Computed values

- ilmenite-type CaO3Sn, +0.75% [0001]/[1-100] shear strain: HSE06 hybrid DFT mean electron effective mass 0.38 electron masses
- AlSb (Pa-3, No. 205): r2SCAN meta-GGA Poisson's ratio (Hill average) 0.223, Vickers hardness (empirical estimate) 5.607 GPa, longitudinal speed of sound in a polycrystal 4.775 km/s, transverse speed of sound in a polycrystal 2.853 km/s, elastic Debye temperature 313.1 K [observed: AlSb (F-43m): Poisson's ratio = 0.268 (isotropic average of measured elastic constants), Knoop hardness = 4 GPa, longitudinal speed of sound = 4.85 km/s (298 K), transverse speed of sound = 2.84 km/s, Debye temperature = 292 K (referred to 0 K)]
- Al3Co2 (P-3m1, No. 164), constrained to the Co2Ga3 lattice: DFT-LDA density of states within about 0.2 eV of the Fermi level 0.755 states/eV per atom
- CsCa2BiO5 (Immm): DFT (PBEsol) formation energy -1.98 eV per atom
- Cd5PbS6 (P3m1, No. 156): PET-OMat-S (machine-learned potential) volume 27.6 Å³ per atom
- MnRu5Sn6 (C2/m): r2SCAN meta-GGA longitudinal speed of sound in a polycrystal 5.045 km/s, transverse speed of sound in a polycrystal 2.712 km/s, elastic Debye temperature 334.0 K
- GeNi4Zn2Zr (P4/mmm, No. 123): vdW-DF3-opt1 volume 12.8 Å³ per atom
- Cu3NiRu2W2 (Cm, No. 8): DFT (PBEsol) density of states within about 0.4 eV of the Fermi level 0.748 states/eV per atom, shear modulus (Hill average) 75.34 GPa, Young's modulus (Hill average) 206.0 GPa, highest zone-centre vibration of the computed cell 249.3 cm⁻¹, energy relative to the Fmmm order -3.041 meV/atom, Poisson's ratio (Hill average) 0.367
- Fe5Ni6Pt (Cmmm, No. 65): PET-OMat-S (machine-learned potential) shear modulus (Hill average) 83.20 GPa, Young's modulus (Hill average) 213.2 GPa, Poisson's ratio (Hill average) 0.281, longitudinal speed of sound in a polycrystal 5.276 km/s, transverse speed of sound in a polycrystal 2.910 km/s, elastic Debye temperature 426.0 K
- BrCl3Cs2Sn (I4mm, No. 107): GW (G0W0 from HSE06) calculated smallest direct gap 3.128 eV
- ordered Ga0.75Al0.25Te0.25Se0.75 (P3m1, No. 156), at 4 gigapascals: HSE06+D3 calculated smallest direct gap 1.556 eV, hole mass (harmonic mean over directions) 0.270 m_e
- ordered CoGa0.8Al0.2 (P4/mmm, No. 123), -0.75% uniaxial strain parallel to [110]: HSE12s+SOC (remark: doubtful: the cells may be in different spin or electronic states, so their differences needn't come from the stated change) density of states within about 0.2 eV of the Fermi level 0.236 states/eV per atom
- B19 VPt (Pmma): MEAM (force field) volume 14.0 Å³ per atom [observed: VPt (P4/mmm): volume = 14.08 Å³/atom (diffraction)]
- Ag4Ca3In2 (C2/m, No. 12), +1.2% uniaxial strain parallel to [100]: DFT (PBEsol) volume 23.8 Å³ per atom
- Mn3As (Pm-3n): DFT-LDA net magnetic moment 0.74 μB per atom
- C17H10N5O8Se4 (P-1, No. 2): rMS-RPBEl calculated band gap 0.83 eV
- Li3RhH6 (C2/m): r2SCAN meta-GGA (remark: doubtful) mean electron effective mass 0.97 electron masses
- 2H-MoTe2 (P6_3/mmc, No. 194), +3% [11-20]/[0001] shear strain: DD-r2SCANH calculated smallest direct gap 1.309 eV [observed: unstrained MoTe2 (P63/mmc): smallest direct gap = 1.03 eV (room-temperature photoluminescence)]
- Ir2Np (R-3m, No. 166): DFT (PBEsol) density 20.03 g/cm³, mean distance to the nearest neighbour 2.775 Å, lattice constant a 5.254 Å, lattice constant c 12.93 Å, mean distance from the Ir site to its 6 nearest neighbours 2.631 Å
- ordered Hf0.5Zr0.5N (Pmmn, No. 59): AM05 calculated band gap 0.00 eV
- Mn2Cu3 (I4/mmm): MACE-MPA-0 (machine-learned potential) (remark: not the ground state) formation energy 0.12 eV per atom
- PbS4Sr3 (P4/mmm, No. 123), constrained to the Sr3CaS4 lattice: DFT (PBEsol) bulk modulus 62 GPa
- MnNbZn6 (P4/mmm, No. 123): SevenNet-l3i5 (machine-learned potential) volume 14.7 Å³ per atom
- ordered Ca2AsCl0.5I0.5 (R-3m, No. 166): PET-OMat-S+D3(BJ) (machine-learned potential) formation energy -1.67 eV per atom
- Al2Ga2NP3 (Cm, No. 8), (100) plane strained biaxially by +2%: r2SCAN meta-GGA mean electron effective mass 0.34 electron masses
- CMn2Si2Y2 (C2/m, No. 12), ferromagnetic order: MS-PBEl (remark: doubtful: it includes the strain energy of another functional's geometry) formation energy -0.55 eV per atom
- BCuTi (P-3m1, No. 164): DFT-LDA (remark: doubtful: it includes the strain energy of another functional's geometry) formation energy -0.45 eV per atom
- Mg2Co2Sn (P4/mbm): SevenNet-l3i5 (machine-learned potential) formation energy -0.02 eV per atom
- ordered Hf0.5Ti0.5ZrPtSi3 (Cm, No. 8): DFT (PBEsol) density 8.347 g/cm³, mean distance to the nearest neighbour 2.539 Å, lattice constant a 7.340 Å, lattice constant b 7.375 Å, lattice constant c 7.209 Å, β of the conventional cell 99.43 °
- Si10TaTi2V2 (I4/mmm, No. 139): r2SCAN meta-GGA density 5.375 g/cm³, mean distance to the nearest neighbour 2.566 Å, lattice constant a 3.170 Å, lattice constant c 40.54 Å, mean distance from the Ti site to its 10 nearest neighbours 2.699 Å
- Ag3Br6ClI2 (C2/m, No. 12): SOGGA calculated band gap 0.17 eV
- CdLi4N2 (C2/m, No. 12), +2.4% biaxial strain in (0001), no Poisson relaxation: PBE0-1/3 onset of strong absorption (10 per μm) 4.069 eV, reflectance at 589 nm 15.67 %, refractive index at 589 nm 2.311, refractive index at 193 nm 1.920, extinction coefficient at 193 nm 1.260